First-principles data

Cs2BrI in P4/mmm
functional: DFT (PBE)
εs: 9.6

tetragonal YPaO4 in I41/amd, biaxial ε∥ = +1.5%, (001) plane
functional: r2SCAN+D3(BJ)
εs: 23.5

trigonal MgZnTe2 in P3m1, biaxial ε∥ = +0.8%, (0001) plane
functional: DFT (PBEsol)
remark: doubtful
εs: 9.9

wurtzite CdS in P63mc, -1.2% biaxial strain in the (11-20) plane
functional: DFT (PBEsol)
remark: doubtful
εs: 9.5
observed: unstrained CdS (P63mc): static permittivity = 8.7 (300 K)

ZrTiCo2P2 in P-4m2
functional: BLYP
εs: 30.4

CO2 in P43212
functional: DFT (PBEsol)
εs: 7.1
observed: CO2 (Pa-3): static permittivity = 2.12 (polycrystal, 96% dense, time-domain reflectometry)

trigonal ScCu2GaO4 in P-3m1, P = 12 GPa
functional: DFT (PBEsol)
εs: 11.3

rhombohedral Ga5AlN6 in R3
functional: DFT (PBEsol)
εs: 10.1

tetragonal Ti2CO2 in I-4m2, P = 3 GPa
functional: DFT (PBEsol)
remark: doubtful
εs: 22.2

rhombohedral MgCdSTe in R3m
functional: DFT (PBE)
remark: doubtful
εs: 9.7

SiO2 in P3121, +3.6% biaxial strain in the (0001) plane
functional: DFT-LDA
εs: 4.6
observed: unstrained SiO2 (quartz, P3121): static permittivity = 4.52

trigonal ScGa2AlN4 in P3m1, P = 16 GPa
functional: DFT (PBE)
εs: 10.3

LiNbO3-type MgSiO3, -3% strain applied along the [0001] axis
functional: DFT (PBE)
εs: 14.2
observed: unstrained MgSiO3 (enstatite, Pbca): static permittivity = 8.23 (natural mineral)

orthorhombic Hf3ZrO8 in Amm2, +1% strain applied along the [001] axis
functional: DFT (PBEsol)
εs: 66.8

trigonal MgZn3O4 in P3m1, biaxial ε∥ = +2%, (0001) plane
functional: DFT (PBEsol)
remark: doubtful
εs: 9.3

tetragonal Li6O2ClBr in P4/mmm, +2.4% strain applied along the [001] axis
functional: DFT (PBE)
εs: 16.0